First-principles data

According to r²SCAN, SmTe in #225 has a net spin moment of 2.95 μB/atom. At the rigid-ion Morse (force field) level, ilmenite-type SnMnO3 (+1.5% biaxial strain in the (0001) plane) shows a strain-induced change in total energy of 5.147 meV atom⁻¹ and an avg. in-plane stress (+ = tension) of 4.457 GPa. According to WC, CuW in #129 (on the lattice of TiCu) has a density of states within about 0.2 eV of the Fermi energy of 0.666 states/eV per atom and a Fermi velocity averaged over the Fermi surface of 3.586 10⁵ m/s. At the GGA-PBEsol level, wurtzite BAs in P63mc (-1.2% biaxial strain in the (0001) plane) shows an out-of-plane strain ε_⊥ for the (0001) orientation of 0.191 %. At the PET-OMAD-S (machine-learned potential) level, Ca3AsSb in Pmm2 shows a K_0 of 30 GPa. At the optB88-vdW level, PtSeTe in #156 shows an average volume per atom of 24.1 Å³/atom. At the r²SCAN level, Al2Nb in #139 (at 9 GPa) shows an average volume per atom of 15.3 Å³/atom. At the GLLB-SC level, Al2GaN3 in #186 (+5.4% shear strain between [1-100] and [0001]) shows an effective mass of electrons of 0.27 mₑ. At the GGA-PBEsol level, an atomically thin sheet of InSe shows an ionization energy of 6.00 eV. When RuP4 (P-1) is measured, the band gap is 0.64 eV (h, triclinic, powder, 400 to 550 K, thermal gap, twice the resistivity activation energy, resistivity vs temperature). At the HSE level, β-RuP4 in P-1 shows a calculated bandgap energy of 1.95 eV. At the PW91 level, NiPdSi2 in #31 (remark: doubtful: it includes the strain energy of another functional's geometry) shows a ΔH_f of -0.46 eV per atom. At the GGA-PBEsol level, Ti2ZrHfO8 in #82 shows a crystallographic density D_x of 6.485 g/cm^3, a mean nearest-neighbour (NN) spacing of 1.894 Å, a length of lattice vector a of 4.936 Å, a unit-cell parameter c of 10.37 Å and a mean bond length between the Ti site and its 4 nearest neighbours of 1.847 Å. According to GGA-PBEsol, SnHgPb3S5 in #107 has an average volume per atom of 24.4 Å³/atom. According to SevenNet-l3i5 (machine-learned potential), ZnS in P63mc (+3% biaxial strain in the (0001) plane) has a strain-induced change in total energy of 14.95 meV atom⁻¹ and an avg. in-plane stress (+ = tension) of 3.784 GPa. At the r2SCAN+rVV10 level, Sn2TaTe6 in #164 shows a density of states within about 0.2 eV of the Fermi energy of 0.594 states/eV per atom. In the lab, unstrained InCuO2 (R-3m) shows a volume of 13.60 Å³/atom (diffraction). According to PBE+D3(BJ), InCuO2 in #156 (+3% uniaxial strain along [0001]) has an average volume per atom of 14.4 Å³/atom. Measurements on ZrBaO3 (Pm-3m) find a volume of 14.73 Å³/atom (diffraction). According to SevenNet-l3i5 (machine-learned potential), ZrBaO3 in #194 has an average volume per atom of 16.0 Å³/atom. At the revPBE level, an atomically thin sheet of BiSbSeTe2 shows a reciprocal of the direction-averaged inverse hole effective mass of 0.324 mₑ. According to HSE, Hg6S2Se3Te in P3m1 (+2% biaxial strain in the (0001) plane) has a calculated bandgap energy of 0.00 eV. According to PW91+SOC, CuSiSb2 in P4/mmm has a density of states within about 0.2 eV of the Fermi energy of 0.518 states/eV per atom. According to rev-vdW-DF2, SnGeBi2Te5 in #160 (remark: doubtful: the gap is so narrow that the bands may be crossed or inverted) has a calculated min. direct gap of 0.137 eV. According to GGA-PBEsol, NiLiO6Cl in #149 has a calculated bandgap energy of 1.07 eV. At the r²SCAN level, AlInO3 in #161 (remark: doubtful) shows a reciprocal of the direction-averaged inverse hole effective mass of 2.788 mₑ. At the r²SCAN level, V2CaAs2O10 in #43 shows a net spin moment of 0.13 μB/atom. According to GGA-PBE, Sn4Co4Ba3 in #217 has a net spin moment of 0.00 μB/atom. At the GGA-PBEsol level, ZnHgCdSe3 in #44 shows an average volume per atom of 26.4 Å³/atom. According to PET-OMat-S (machine-learned potential), W3Mo4 in R-3m has an elastic tensor component C11 of 342.1 GPa, an elastic tensor component C12 of 191.6 GPa, an elastic tensor component C13 of 196.9 GPa, an elastic tensor component C33 of 485.7 GPa and an elastic tensor component C44 of 16.22 GPa. According to PET-OMat-S (machine-learned potential), InAlNSb in P3m1 (+2% uniaxial strain along [0001], other dimensions held) (remark: without LO-TO splitting) has a highest Γ-point phonon frequency of 625 cm^-1. At the PBE+rVV10L level, Ni3CoGe2Si2 in #99 (-0.8% uniaxial strain along [001]) shows a calculated bandgap energy of 0.00 eV. At the GGA-PBEsol level, InAl3N4 in #186 (+1% biaxial strain in the (0001) plane) shows an average volume per atom of 11.7 Å³/atom. According to GGA-PBE, WZ GaAs (+1% biaxial strain in the (10-10) plane) has a lowest zone-center optical phonon frequency (negative if imaginary) of 56.39 cm^-1. At the GGA-PBE level, Zr2N2O in #11 (+3% biaxial strain in the (001) plane, other dimensions held) shows a lowest zone-center optical phonon frequency (negative if imaginary) of -79.21 cm^-1.